## CdI2-type silicon disulfide, applied [0001]–[11̄00] shear of +4.5%
DD-RSH-CAM results
calculated band gap: 2.42 eV

## lead(II) sulfide in #38
PBEsol results
calculated band gap: 0.00 eV
measured: PbS (Fm-3m): band gap = 0.4 eV (298 K)

## ordered Hg₀.₇₅Zn₀.₂₅S₀.₂₅Te₀.₇₅ in #160
HSE06 results
calculated band gap: 0.50 eV

## CdPbSTe in #160, pressure: 0.5 GPa
HSE06 results
calculated band gap: 0.63 eV

## rhombohedral NiLaO₃, (0001) plane strained biaxially by +1.5%
PBEsol results
calculated band gap: 0.00 eV
measured: unstrained NiLaO3 (R-3c): band gap = 0 eV (a metal, no gap)

## CaGa2Sb in P4/mmm
r2SCAN results
calculated band gap: 0.00 eV

## Zn₄NbMn in #216
r2SCAN results
calculated band gap: 0.00 eV

## Ni₄PdPtRu₂ in #25
rMS-RPBEl results
calculated band gap: 0.00 eV

## AuNi₃O in #221
PBEsol+DMFT results
calculated band gap: 0.00 eV

## tetragonal tungsten(VI) oxide in #130, +2.4% uniaxial strain parallel to [100]
B3LYP results
calculated band gap: 2.03 eV
measured: unstrained WO3 (P21/c): band gap = 2.76 eV

## Ta₂ScYO₈ in #82
mBJ results
calculated band gap: 5.01 eV

## VZr₃HfO₁₀ in #160
PBEsol results
calculated band gap: 0.00 eV

## ordered Cd₀.₅Zn₀.₅SnO₂ in #44
HSE06+D3 results
calculated band gap: 1.51 eV

## SnMgLi₂ in #216
sX-LDA results
calculated band gap: 0.00 eV

## AuMgBa in #189
HSE06 results
calculated band gap: 0.00 eV

## Sn₃Cd₂O₈ in #12
PBE0 results
calculated band gap: 3.57 eV

## chalcopyrite copper aluminum diselenide, +0.5% uniaxial strain parallel to [001]
HSE06 results
calculated band gap: 2.30 eV
measured: unstrained CuAlSe2 (I-42d): band gap = 2.67 eV (295 K)

## ScLu₃O₆ in #148
RS-DDH results
calculated band gap: 6.49 eV

## Ca2ZrPdO6 in Fm-3m
CAM-B3LYP results
calculated band gap: 6.55 eV

## indium(III) telluride in #36, (001) plane strained biaxially by +1%
HSE06+D3 results
calculated band gap: 0.80 eV
measured: unstrained In2Te3 (F-43m): band gap = 1.0 eV (298 K)

## OCl₂ in #141, pressure: 0.5 GPa
r2SCAN+D3(BJ) results
calculated band gap: 1.31 eV

## Sn4S3Te in Amm2
mBJ results
remark: doubtful: so small a gap may close between the k-points
calculated band gap: 0.09 eV

## BaSrBi4O12 in C2/m, +0.8% biaxial strain in the (001) plane
HSE06 results
calculated band gap: 2.70 eV

## LaAlPAs in Cm
PBEsol results
remark: doubtful: the gap is so narrow that the bands may be crossed or inverted
calculated band gap: 0.05 eV

## lanthanum antimonide in #123, cell parameters taken from PuSb
WC results
calculated band gap: 0.00 eV
measured: unstrained LaSb (NaCl type, Fm-3m): band gap = 0 eV (a metal, no gap)

## Rb5RhTeO2 in P4/mmm, on the lattice of Rb5RhSeO2
HSE06 results
calculated band gap: 2.53 eV

## Pt5CoAl4 in P4/mmm
r2SCAN results
calculated band gap: 0.00 eV

## VTaSi₂As₂ in #99, +3.6% biaxial strain parallel to (110), zero out-of-plane strain
r2SCAN+SOC results
calculated band gap: 0.00 eV

## C₅H₁₀N₁₀O₂ in #2, pressure: 0.5 GPa
r2SCAN+D3(BJ)-ATM results
calculated band gap: 3.54 eV

## BaCdPCl in R3m, on the lattice of BaSrPCl
r2SCANh results
calculated band gap: 1.88 eV

## C23H25NO4 in P-1, at 2 GPa
HSE06+D3(BJ) results
remark: doubtful: the cell isn't fully relaxed
calculated band gap: 2.61 eV

## InBN₂ in #156
GW (G0W0@r2SCAN) results
calculated band gap: 1.76 eV